Calculated properties

At the PBE level, Ti₂Pd₃ (space group Cmcm) (+2.4% shear, axes [010] and [001]) shows a mean density of states in a window of roughly ±0.2 eV centred on E_F of 0.819 states/eV per atom.
At the GFN1-xTB (tight binding) level, GeSi₅ (space group P2/m) shows a lowest ω_opt(Γ) (< 0 if imaginary) of 67.40 1/cm.
In the lab, CdP2O6 (orthorhombic, P212121) shows a density of 3.88 g/cm³ (X-ray diffraction). According to PBE, cadmium metaphosphate (space group C2/c) has a calculated density of 3.671 g/cm^3, a mean distance to the closest neighbouring atom of 1.608 Å, a lattice parameter a of 10.44 Å, a b-axis lattice constant of 9.700 Å, a c of 5.039 Å and a ∠(a, c) of the conventional cell of 106.5 °.
At the PBEsol level, Pb₂ZrRuO₆ (space group R3m) shows a calculated density of 8.857 g/cm^3, a mean distance to the closest neighbouring atom of 2.103 Å, a lattice parameter a of 5.692 Å, a c of 14.09 Å and an average of the 6 shortest interatomic distances from the Ru site of 1.966 Å.
At the LDA level, a nanosheet of Cu₂MnBr₆ shows an electron affinity of 5.81 eV.
At the PBEsol level, SnSi₁₁ (space group P3m1) ((0001) biaxial strain, ε = -0.75%) shows a mean density of states in a window of roughly ±0.4 eV centred on E_F of 0.085 states/eV per atom, a strain energy per atom of 1.595 meV per atom and an average in-plane stress (tensile positive) of -1.560 GPa.
At the PET-OMat-S (machine-learned potential) level, TaNbO₅ (space group Pm) (uniaxial strain ε = -1% along [001]) shows an average volume per atom of 14.2 Å³/atom.
In the lab, Zn0.75Mg0.25S (alloy, P63mc) shows a band gap of 3.95 eV (film, 300 K, optical transmission). According to PBE0@PBE, MgZn₃S₄ (space group Amm2) has a theoretical smallest valence-to-conduction band gap at the same k-point of 4.046 eV.